β-Bi2Ti4O11: theory against experiment

Volume
- measured: 12.24 Å³/atom (diffraction)
- calculated, PET-OMat-S (machine-learned potential): 12.59 Å³/atom
- calculated, r2SCAN+rVV10: 12.07 Å³/atom
- calculated, PBEsol: 12.09 Å³/atom
- calculated, r²SCAN: 12.2 Å³/atom
- calculated, CAM-B3LYP: 12.18 Å³/atom
- calculated, BEEF-vdW: 12.72 Å³/atom
- calculated, PET-OMAD-S (machine-learned potential): 12.07 Å³/atom
- calculated, r2SCANh: 12.09 Å³/atom
- calculated, MACE-MPA-0 (machine-learned potential): 12.73 Å³/atom
- calculated, r2SCAN+SOC: 12.23 Å³/atom
- calculated, HSE06: 12.13 Å³/atom
- calculated, LDA: 11.8 Å³/atom
- calculated, HSE06+D3: 11.79 Å³/atom